DFT results

Task: estimate the r2SCAN+D4 result for trigonal Al<sub>5</sub>Bi<sub>2</sub>Se<sub>8</sub>Br<sub>5</sub> (space group P3m1, #156).
Answer: net spin moment 0.00 Bohr magnetons per atom

Task: estimate the PBE+U result for A-site-ordered perovskite ThMn<sub>4</sub>Cu<sub>3</sub>O<sub>12</sub>.
Answer: ρ 6.66 g/cm3 and Fermi-level density of states 0.32 per eV per atom

Q: What does DFT-r2SCAN give for Mo2NF5 (space group P4/mmm)?
A: The ρ is 3.90 g/cm3 and the cohesive energy is 4.82 eV atom⁻¹.

Task: estimate the r2SCAN+D4 result for monoclinic C<sub>4</sub>N<sub>2</sub>Cl<sub>6</sub> (space group C2/m, #12).
Answer: volume per atom 25.1 Å³ per atom

Task: estimate the DFT-HSE06 result for hexagonal Sm<sub>4</sub>Ra<sub>3</sub>O<sub>9</sub> (space group P-6, #174) (remark: 4f levels left out).
Answer: theoretical smallest direct band-gap energy E<sub>g</sub>,dir 4.19 eV

Task: estimate the r2SCAN+U+rVV10 result for tetragonal TiCl<sub>2</sub>F (space group I4<sub>1</sub>md, #109) (remark: the magnetic order is undecided).
Answer: net spin moment 0.25 Bohr magnetons per atom

Q: What does DFT-r2SCAN give for orthorhombic CuBaF<sub>4</sub> (space group Cmc2<sub>1</sub>, #36)?
A: The ρ is 5.34 g/cm3, the signed distance to the hull of all other phases (positive above) is 0 meV atom⁻¹ and the cohesive energy is 4.61 eV atom⁻¹.

Task: estimate the DFT-r2SCAN result for hexagonal MgSrSi<sub>2</sub>N<sub>4</sub> (space group P-62c, #190).
Answer: net spin moment 0.00 Bohr magnetons per atom

Q: What does r2SCAN+rVV10 give for orthorhombic Ga<sub>2</sub>Mn (space group Cmmm, #65)?
A: The volume per atom is 14.9 Å³ per atom.

Task: estimate the DFT-HSE06 result for tetragonal BiBaO<sub>2</sub>Cl (space group P-4m2, #115).
Answer: theoretical smallest direct band-gap energy E<sub>g</sub>,dir 4.27 eV
When BiBaO2Cl (Cmcm) is measured, the band gap is 3.71 eV (powder, UV-vis diffuse reflectance).

Task: estimate the r2SCANh result for tetragonal Li<sub>4</sub>SCl<sub>2</sub> (space group I-42m, #121).
Answer: E<sub>form</sub> -1.64 eV atom⁻¹

Task: estimate the r2SCAN+rVV10 result for tetragonal RuRb<sub>2</sub>Br<sub>4</sub>F<sub>2</sub> (space group I4/mmm, #139).
Answer: current spin polarization along the optimal direction 0.0 %, largest altermagnetic splitting between spin-up and spin-down bands 0.00 eV and avg. altermagnetic splitting ΔE<sub>avg</sub> 0.000 eV

Task: estimate the r2SCAN+rVV10 result for RbNiCl3 (space group P63/mmc).
Answer: ρ 3.47 g/cm3, signed distance to the hull of all other phases (positive above) -34 meV atom⁻¹ and cohesive energy 3.58 eV atom⁻¹

Q: What does DFT-r2SCAN give for cubic Ru<sub>3</sub>Zr<sub>3</sub>As<sub>4</sub> (space group I-43d, #220)?
A: The theoretical band gap E<sub>g</sub> is 0.00 eV.

Task: estimate the DFT-HSE06 result for hexagonal ZnKP (space group P-6m2, #187).
Answer: theoretical smallest direct band-gap energy E<sub>g</sub>,dir 1.75 eV

Task: estimate the DFT-r2SCAN result for K3Cu2FeO4 (space group P42/n).
Answer: net spin moment 0.00 Bohr magnetons per atom

Q: What does DFT-PBE give for hexagonal Re<sub>3</sub>WZr<sub>2</sub> (space group P6<sub>3</sub>/mmc, #194)?
A: The volume per atom is 17.9 Å³ per atom.

Q: What does DFT-HSE06 give for ThTiGeO6 (space group P312)?
A: The theoretical band gap E<sub>g</sub> is 4.78 eV.

Task: estimate the r2SCAN+rVV10 result for Cs3ThCl7 (space group R-3m).
Answer: volume per atom 38.6 Å³ per atom

Q: What does DD-r2SCANH with spin-orbit coupling give for cubic YPb<sub>2</sub>SbO<sub>6</sub> (space group Fm-3m, #225)?
A: The difference between the lowest direct and fundamental band gaps (E<sub>dir</sub> − E<sub>g</sub>) in DD-r2SCANH is 0.00 eV.

Q: What does DFT-r2SCAN give for rhombohedral Ag<sub>3</sub>Nd<sub>2</sub>Rb<sub>3</sub>O<sub>6</sub> (space group R-3, #148)?
A: The volume per atom is 21.5 Å³ per atom.

Q: What does DFT-r2SCAN give for monoclinic lutetium hydroxide (space group Cc, #9)?
A: The volume per atom is 9.5 Å³ per atom.

Task: estimate the DFT-r2SCAN result for orthorhombic CdLuCsS<sub>3</sub> (space group Cmcm, #63).
Answer: volume per atom 28.2 Å³ per atom

Task: estimate the DFT-HSE06 result for rhombohedral Pb<sub>2</sub>CaTeO<sub>6</sub> (space group R-3, #148).
Answer: volume per atom 14.4 Å³ per atom